First-principles data

We ran GGA-PBEsol on β-Li3VO4 (+0.75% equibiaxial strain in (001)) and found that its mean atomic volume is 11 Å³/atom. As measured, unstrained Li3VO4 (Pmn21) has a volume of 10.65 Å³/atom (diffraction). We ran GGA-PBEsol on BAl5As6 (Pmm2, #25) and found that its mean atomic volume is 21 Å³/atom. When Ta5Cr3Al2C6 (P3m1, #156) is calculated with GGA-PBE, the mean atomic volume is 12 Å³/atom. When Rb2MnF6 (Fm-3m, #225) (+0.8% equibiaxial strain in (111)) is calculated with AM05, the mean atomic volume is 18 Å³/atom. As measured, unstrained Rb2MnF6 (Fm-3m) has a volume of 16.64 Å³/atom (diffraction). When Sb2Te3 (R-3m, #166) (uniaxial strain ε = +1.5% along [11-20]) is calculated with PET-OMat-S+D3(BJ) (machine-learned potential), the mean atomic volume is 32 Å³/atom. As measured, unstrained Sb2Te3 (R-3m) has a volume of 31.97 Å³/atom (302 K, diffraction). When HfO2 (I4/m, #87) is calculated with PET-OMat-S (machine-learned potential), the mean atomic volume is 15 Å³/atom. Measurements on HfO2 (P21/c) find a volume of 11.53 Å³/atom (diffraction). When Sr2TiNbO6 (P4/mmm) (-1.6% biaxial strain in the (110) plane) is calculated with PET-OMat-S (machine-learned potential), the mean atomic volume is 13 Å³/atom. When SrGeO3 (R32, #155) is calculated with MACE-MPA-0+D3(BJ) (machine-learned potential), the mean atomic volume is 13 Å³/atom. In experiments on SrGeO3 (C2/c), the volume is 15.91 Å³/atom (293 K, diffraction).